First-principles data

| formula | space group | system | theory | remark | result | observed |
|---|---|---|---|---|---|---|
| tetragonal cuprous sulfide | - | +1% [110] uniaxial strain | PET-OMat-S (machine-learned potential) | without LO-TO splitting | highest-frequency Γ mode without LO–TO splitting 310 cm^-1 | - |
| half-Heusler SnPdHf | No. 216 | - | DFT-PBE | - | electron effective mass m* 0.50 mₑ | - |
| elpasolite cesium silver indium chloride | - | - | PET-OMAD-S (machine-learned potential) | - | wavenumber of the lowest-lying optical phonon at the Brillouin zone centre (negative if imaginary) 37.65 cm^-1 | - |
| ordered Zr<sub>0.5</sub>Ti<sub>0.5</sub>Si | No. 10 | - | optB86b-vdW | - | DOS near E<sub>F</sub> (about ±0.2 eV) 0.516 states/eV per atom; average band velocity magnitude at E<sub>F</sub> 3.859 10⁵ m/s | - |
| Sn<sub>2</sub>GeSi<sub>3</sub>N<sub>8</sub> | No. 6 | -1.2% [001] uniaxial strain | DFT-r2SCAN | - | a 7.896 Å; lattice constant b 3.099 Å; lattice constant c 7.861 Å; mass density 4.878 g/cc; mean nearest-neighbour distance 1.807 Å; smallest first-neighbour distance of nitrogen 1.729 Å | - |
| cubic strontium molybdate(IV) | - | - | DFT-PBE | - | a 3.995 Å; mass density 6.030 g/cc; mean nearest-neighbour distance 2.163 Å | a = 3.975 Å (cubic perovskite, ceramic, 300 K, powder X-ray diffraction), density = 6.12 g/cm³ (perovskite, from unit-cell volume) |
| YLiPCl | No. 160 | (0001) biaxial strain, ε<sub>∥</sub> = +2.25%, ε<sub>⊥</sub> = 0 | PBE+D3(BJ) | - | ΔE vs. the undeformed cell 6.941 meV atom⁻¹; average in-plane normal stress (+ tensile, − compressive) 2.516 GPa | - |
| BaCdBiF | P4/nmm | -1% uniaxial strain along [001] | DFT-PBE | - | ΔE vs. the undeformed cell 0.220 meV atom⁻¹; applied uniaxial stress (σ > 0 for tension) -0.255 GPa | - |
| Zn8S7Se | P3m1 | at 5 GPa | DFT-PBEsol | - | electron effective mass m* 0.17 mₑ | - |
| ordered CdHf$_{0.5}$Zr$_{0.5}$O$_{3}$ | R3, #146 | - | HSE06@PBE | - | computed E<sub>g</sub> 3.83 eV | - |
| Pb3Ge7 | R3m | - | SCAN | - | DOS near E<sub>F</sub> (about ±0.2 eV) 0.145 states/eV per atom | - |
| Li8PbO6 | R-3 | -3% biaxial strain in the (11-20) plane, other dimensions held | MACE-MPA-0 (machine-learned potential) | - | ΔE vs. the undeformed cell 11.83 meV atom⁻¹; average in-plane normal stress (+ tensile, − compressive) -7.112 GPa | - |
| CsCl-type cesium iodide | No. 221 | (110) biaxial strain, ε = -2.4% | DFT-PBEsol | - | computed E<sub>g</sub> 3.58 eV | unstrained CsI (Pm-3m): band gap = 6.2 eV |
| Al<sub>2</sub>InP<sub>3</sub> | No. 25 | (010) biaxial strain, ε = -1.2% | DFT-PBE | without LO-TO splitting | highest-frequency Γ mode without LO–TO splitting 440 cm^-1 | - |
| In<sub>2</sub>Te<sub>5</sub> (diindium pentatelluride) | No. 87 | +2.25% [001] uniaxial strain | DFT-PBEsol | - | mean lateral strain ε<sub>lat</sub> -0.363 % | - |
| phenacite-type germanium(IV) nitride | - | - | DFT (LDA) | - | computed E<sub>g</sub> 2.28 eV | - |
| BiSBr (bismuth sulfide bromide) | - | 2D slab, biaxial in-plane strain ε = +0.75% | DFT-PBEsol | - | conduction band minimum below the vacuum level 5.14 eV | - |
| monoclinic GaInO<sub>3</sub> | No. 12 | (001) biaxial strain, ε<sub>∥</sub> = +1.6%, ε<sub>⊥</sub> = 0 | DFT-PBEsol | - | mean nearest-neighbour distance 1.916 Å; smallest first-neighbour distance of indium 2.122 Å; longest center-to-vertex distance in the In coordination polyhedron 2.281 Å | - |
| Ta2NbWCo12 | I4/mmm | - | PET-OMAD-S (machine-learned potential) | - | mean atomic volume 11.4 Å³ per atom | - |
| Fe8Co3Si5 | Pm-3m | - | DFT-PBE | - | largest on-site spin moment 1.740 Bohr magnetons | - |
| GaIn<sub>4</sub>ScN<sub>6</sub> | No. 156 | (0001) biaxial strain, ε = +1.5% | DFT (LDA) | - | mean atomic volume 14.4 Å³ per atom | - |
| Sn<sub>2</sub>AlLiP<sub>4</sub> | No. 82 | - | PBE+D3(BJ) | - | ΔH<sub>f</sub> -0.28 eV/atom | - |
| In9Al2GaTe3Se9 | P31m | -1% biaxial strain in the (0001) plane | PBE+D3(BJ) | - | strain along the (0001) plane normal 0.564 % | - |
| ordered Sn<sub>0.375</sub>Ge<sub>0.625</sub> | No. 156 | - | DFT-PBE | - | a 4.289 Å; lattice constant c 14.28 Å; mass density 5.250 g/cc; mean nearest-neighbour distance 2.597 Å; smallest first-neighbour distance of germanium 2.500 Å; longest center-to-vertex distance in the Ge coordination polyhedron 2.698 Å | - |